formula & symmetry & case & theory & remark & result & lab value \\
\hline
La$_2$RuTiO$_6$ (lanthanum ruthenium titanium oxide) & P4/mmm & - & AM05 & doubtful: it includes the strain energy of another functional's geometry & formation energy from the elements -2.6 eV per atom & - \\
Nb$_2$FeZn intermetallic & P4/mmm & - & OFR2 & - & electronic DOS in a window of about ±0.2 eV centered on the Fermi energy 0.814 states/eV per atom; mean Fermi velocity ⟨v$_F$⟩ 3.134 10⁵ m/s & - \\
PtHg5 & P-62m & - & hybrid DFT (HSE06) & - & calculated bandgap 0.0 eV & - \\
LaSO & Cmce & - & DFT (PBEsol) & - & calculated bandgap 1.4 eV & band gap 2.56 eV (powder, diffuse reflectance) \\
TiZrNiSi$_3$ (titanium zirconium nickel silicide) & Amm2 & - & DFT (r2SCAN) & - & crystallographic density D$_x$ 5.151 g/cc; avg. NN distance r$_{NN}$ 2.567 Å; a 3.613 Å; lattice constant b 3.621 Å; lattice parameter c 13.90 Å; mean bond length between the Zr site and its 12 nearest neighbours 2.975 Å & - \\
MgV$_2$ZrO$_6$ (magnesium vanadium zirconium oxide) & R3 & spins ferromagnetic & WC & - & atomic volume 11 Å^3/atom & - \\
YNiSi (yttrium nickel silicide) & I4$_1$md & - & PBEsol+DMFT & - & largest paramagnetic-state d-shell local moment at long times 0.046 Bohr magnetons; instantaneous d-shell moment (maximum over sites) 0.994 Bohr magnetons; quasi-particle mass in units of the bare band mass 1.101 & - \\
PdIn2 & Fm-3m & - & hybrid DFT (HSE06) & - & wavenumber of the lowest-lying optical phonon at the Brillouin zone centre (negative if imaginary) 127.0 cm⁻¹ & - \\
Ru$_3$CoNiSi$_5$ (ruthenium cobalt nickel silicide) & P4mm & at 8 GPa & HSEsol & - & calculated bandgap 0.0 eV & - \\
Cd$_4$GeTe$_5$ & R$\bar{3}$m & - & r²SCAN+SOC & - & electronic DOS in a window of about ±0.2 eV centered on the Fermi energy 0.210 states/eV per atom & - \\
CuInSn$_2$O$_6$ (copper indium tin oxide) & R3 & - & DFT (r2SCAN) & - & formation energy from the elements -1.6 eV per atom & - \\
Pd$_8$Sn$_2$Bi intermetallic & C2/m & +0.8% uniaxial strain along [100] & hybrid DFT (HSE06) & - & atomic volume 17 Å^3/atom & - \\
SrCd$_2$YTe$_4$ (strontium cadmium yttrium telluride) & Imma & Imma order with 62% unlike pairs & MACE-MPA-0 (machine-learned potential) & - & atomic volume 32 Å^3/atom & - \\
HfZr3Pb2As2 & P3m1 & - & DFT (r2SCAN) & - & atomic volume 23 Å^3/atom & - \\
Hf1 S6 Sn1 Ti1 & R$\bar{3}$, #148 & uniaxial [11$\bar{2}$0] strain of +2.25%, laterally clamped & rev-vdW-DF2 & - & elastic strain energy 3.489 meV/atom; uniaxial stress (tension positive) 2.435 GPa & - \\
KTlCdSnSe4 & I222 & - & DFT (PBEsol) & - & formation energy from the elements -0.6 eV per atom & - \\